{"compound": "Ti₄CN₃ (010) surface", "space_group": "C2/m, no. 12", "system": "7.5 Å thick film", "method": "rev-vdW-DF2", "remark": "doubtful: it includes the strain energy of another functional's geometry", "surface energy per unit area [J/m2]": 3.31}
{"compound": "SnSi₃", "space_group": "R3m, no. 160", "method": "PBE0@PBE", "theoretical largest gap near E_F [eV]": 1.287, "theoretical energy separation between the highest filled and lowest empty states [eV]": 1.287}
{"compound": "La₆Ag₂SiGeS₁₄", "space_group": "P3, no. 143", "method": "PBEsol", "average electron effective mass [m_e]": 0.95}
{"compound": "HfSn₂SiO₈", "space_group": "Pmmm, no. 47", "method": "MACE-MPA-0 (machine-learned potential)", "G_VRH [GPa]": 95.83, "Hill Young's modulus E_H [GPa]": 248.0, "highest Gamma-point phonon wavenumber of the calculated cell [cm^-1]": 837.7, "ν_H": 0.294, "longitudinal acoustic velocity (polycrystalline average) [km/s]": 6.923, "S-wave velocity of the polycrystalline material [km/s]": 3.740}
{"compound": "MgZn3O4", "space_group": "Pmm2", "system": "neutral O vacancy (next to 2 Mg and 2 Zn), 32-atom cell", "experimental value": "Mg0.25Zn0.75O (alloy, wurtzite, P63mc): band gap = 3.8 eV (film, 300 K, optical absorption)", "method": "r²SCAN", "theoretical largest gap near E_F [eV]": 2.214, "theoretical energy separation between the highest filled and lowest empty states [eV]": 2.214}
{"compound": "TaMoS₄", "system": "neutral Ta vacancy in a sheet, 36-atom supercell, referenced to the pure elements", "method": "PBEsol", "formation energy E_f [eV]": 7.36}
{"compound": "GaAlAsSb (010) surface", "space_group": "Cm, no. 8", "system": "10.5 Å thick film", "method": "HSE06@PBE", "VBM depth below vacuum [eV]": 5.16}
{"compound": "Ni4Si3Ge", "space_group": "Pm", "method": "r²SCAN", "remark": "doubtful: it includes the strain energy of another functional's geometry", "ΔH_mix relative to NiGe (Pnma) and NiSi (Pnma) [meV per atom]": 9.017}
{"compound": "Al₅P₄As", "space_group": "Cm, no. 8", "system": "neutral P antisite on the Al site (next to 2 As and 2 P), 30-site supercell", "method": "r²SCAN", "theoretical largest gap near E_F [eV]": 1.174, "theoretical energy separation between the highest filled and lowest empty states [eV]": 0.194}
{"compound": "MgGeN₂", "space_group": "R3̄m, no. 166", "method": "r²SCAN", "lattice parameter along the a axis [Å]": 2.960, "cell length c [Å]": 14.87}
{"compound": "Cd2HgS3", "space_group": "Cmc21", "method": "PET-OMat-S (machine-learned potential)", "ΔH_mix relative to CdS (P63mc) and HgS (P63mc) [meV per atom]": 2.149}
{"compound": "In3GaS4", "space_group": "P3m1", "system": "Hg substituting for In (site 1 of 3), 1 in 12", "method": "r²SCAN+rVV10", "remark": "doubtful", "net magnetic moment of the simulation cell (spin only) [μB]": 0.443, "maximum local spin moment [μB]": 0.029}
{"compound": "rock-salt TiN (001) surface", "space_group": "Fm3̄m, no. 225", "system": "10.6 Å thick film", "method": "LDA (VWN)", "remark": "doubtful: it includes the strain energy of another functional's geometry", "surface energy per unit area [J/m2]": 1.82}
{"compound": "zinc-blende InP", "space_group": "F4̄3m, no. 216", "system": "neutral P vacancy, 32-site supercell", "method": "PBEsol", "average outward breathing displacement of the defect's nearest neighbours [Å]": -0.251, "greatest distance moved by any host atom [Å]": 0.251}
{"compound": "InGaSSe", "space_group": "Cm, no. 8", "system": "atomically thin sheet, 2-layer-thick film", "method": "HSE06@PBE", "theoretical lowest direct bandgap [eV]": 2.085}
{"compound": "TiO₂ (001) surface", "space_group": "Pnma, no. 62", "system": "4.5 Å thick film", "experimental value": "TiO2 (P42/mnm): ionisation energy = 7.36 eV (single crystal, (001) face, photoelectron spectroscopy)", "method": "PBEsol", "VBM depth below vacuum [eV]": 6.43}